Simulation summary

Q: What does DFT (PBE) give for CoNiSi4 (No. 12)?
A: The volume is 13.1 Å³/atom.

When Cd2SnO4 (Pbam) is measured, the volume is 12.51 Å³/atom (diffraction).
Q: What does DFT (PBE) give for inverse spinel Cd2SnO4 (No. 74)?
A: The volume is 14.5 Å³/atom.

Task: estimate the PET-OMAD-S (machine-learned potential) result for Hf4C3N (No. 65) (-1.5% uniaxial strain parallel to [100]).
Answer: volume 11.9 Å³/atom

Q: What does revPBE+D3(BJ) give for Hg4SSeTe2 (No. 6)?
A: The volume is 31.0 Å³/atom.